Simulation summary

| Crystal | Space group | System | experiment | Theory | Remark | Result |
|---|---|---|---|---|---|---|
| Bi₃SbO₄F₄ | Cm | - | - | rVV10 | - | avg. NN distance at the Bi site (3 neighbors) 2.326 angstrom |
| L12 Pd₃Sn | Pm3̄m | - | - | GGA-PBEsol | - | Voigt–Reuss–Hill shear modulus 67.19 GPa; Young's modulus (Voigt–Reuss–Hill average) 179.2 GPa; single-crystal elastic constant C11 245.6 GPa; single-crystal elastic constant C12 146.0 GPa; single-crystal elastic constant C44 82.12 GPa; Hill-averaged Poisson ratio 0.333 |
| chalcopyrite ZnSnN₂ | - | - | - | PBEsol+SOC | doubtful: the gap is so narrow that the bands may be crossed or inverted | computed band gap Eg 0.0 eV |
| Nb₄B₂SnSe | P6̄m2 | - | - | MACE-MPA-0 (machine-learned potential) | without LO-TO splitting | highest-frequency Γ mode without LO–TO splitting 443 cm⁻¹ |
| RbSrSb | P4/nmm | - | - | WC | - | ΔEf -0.8 eV per atom |
| LaAgCuZn₃ | Amm2 | - | - | r²SCAN | - | lattice constant a 4.337 angstrom; lattice constant b 5.370 angstrom; unit cell dimension c 9.300 angstrom; crystal density 7.766 g cm⁻³; average nearest-neighbor distance ⟨dNN⟩ 2.704 angstrom; average distance between La and its 18 nearest neighbours 3.334 angstrom |
| PbSc2RuO6 | R3 | - | - | GGA-PBEsol | - | minimum optical phonon frequency ω_min at the Γ point (imaginary modes negative) 70.70 cm⁻¹ |
| Cd3Zn3S2Te4 | Cm | - | - | r²SCAN+D3(BJ)-ATM | - | computed lowest direct bandgap 0.606 eV |
| HfTi₂Te₆ | P3̄1m | -3% (0001) biaxial strain, out-of-plane dimension fixed | - | HSE06+D3(BJ) | - | near-Fermi-level density of states (DOS, window half-width ≈ 0.2 eV) 0.308 states/eV per atom; average in-plane normal stress (+ tensile, − compressive) -3.799 GPa |
| SnS₂ | R3̄m | under uniaxial strain of +4.5% in the [11̄00] direction | - | PET-MAD-S 1.6+D3(BJ) (machine-learned potential) | - | minimum optical phonon frequency ω_min at the Γ point (imaginary modes negative) 23.73 cm⁻¹ |
| Sb₆S₃Se₂Te₄ | Cm | - | - | r²SCAN+D3(BJ) | - | atomic volume 29 Å3/atom |
| Al₄NSb₃ | I4̄2m | under uniaxial strain of +4.5% in the [110] direction | - | HSE | - | computed band gap Eg 0.3 eV |
| HfTiO4 | I41md | - | - | PET-OMat-S (machine-learned potential) | without LO-TO splitting | highest-frequency Γ mode without LO–TO splitting 780 cm⁻¹ |
| HfTi2S6 | P-31m | -1% biaxial strain in the (0001) plane | - | vdW-DF-cx | - | atomic volume 19 Å3/atom |
| In₂Al₃As₅ | R3̄m | - | - | DFT-LDA | - | near-Fermi-level density of states (DOS, window half-width ≈ 0.2 eV) 0.490 states/eV per atom |
| Cs2PbCl2At2 | I4/mmm | at 3 GPa | - | BEEF-vdW | - | minimum optical phonon frequency ω_min at the Γ point (imaginary modes negative) 21.57 cm⁻¹ |
| tetradymite-type Bi₂Te₂Se | - | - | band gap 0.3 eV | rVV10 | doubtful: the gap is so narrow that the bands may be crossed or inverted | computed lowest direct bandgap 0.067 eV |
| Pd₄Zn₂GaSn | P4/mmm | - | - | GAM | - | atomic volume 16 Å3/atom |
| LaIrNi | Imma | - | - | r²SCAN | - | lattice constant a 5.192 angstrom; lattice constant b 5.491 angstrom; unit cell dimension c 7.410 angstrom; crystal density 12.26 g cm⁻³; average nearest-neighbor distance ⟨dNN⟩ 2.762 angstrom |
| BeAlSiP₃ | Cc | - | - | evGW0@r²SCAN | - | computed band gap Eg 2.4 eV |
| Mo₃Pt₂Cu₃ | P4̄m2 | - | - | r²SCAN | - | computed band gap Eg 0.0 eV |
| In₃AsS₃ | Cm | - | - | AM05 | - | ΔEf -0.4 eV per atom |
| PbS2 | I4/mcm | - | - | r²SCAN | - | ΔEf -0.4 eV per atom |
| Zn₄Hg₂Se₂TeS₃ | C2 | - | - | Stillinger-Weber (force field) | without LO-TO splitting | highest-frequency Γ mode without LO–TO splitting 428 cm⁻¹ |
| SbPO4 | Cmcm | - | SbPO4 (monoclinic layered, P21/m): highest zone-centre phonon 1053 cm⁻¹ (powder, 300 K, Raman scattering) | GGA-PBEsol | without LO-TO splitting | highest-frequency Γ mode without LO–TO splitting 1026 cm⁻¹ |
| K₂Pt₃Se₄ | Fmmm | - | - | rev-vdW-DF2 | - | ΔEf -0.6 eV per atom |
| MgHgSe₂ | R3̄m | - | - | GGA-PBEsol | - | ΔEf -0.6 eV per atom |
| MnAl | Pm3̄m | - | - | HSE | - | atomic volume 15 Å3/atom |
| MgSnN₂ | I4₁/amd | - | - | GGA-PBEsol | doubtful | reciprocal of the direction-averaged inverse hole effective mass 0.872 m_e |
| AuAgCl₆ | P312 | under +2.25% shear between [0001] and [11̄00] | - | r²SCAN | - | average nearest-neighbor distance ⟨dNN⟩ 2.405 angstrom; shortest Cl–neighbor distance in the first coordination shell 2.377 angstrom; longest Cl bond length in the first coordination shell 2.661 angstrom |
| YPdP | P6₃/mmc | - | - | AM05 | without LO-TO splitting | highest-frequency Γ mode without LO–TO splitting 326 cm⁻¹ |
| Cd₂SnSiBi₄ | I4̄2m | - | - | MACE-MPA-0 (machine-learned potential) | - | K0 30 GPa |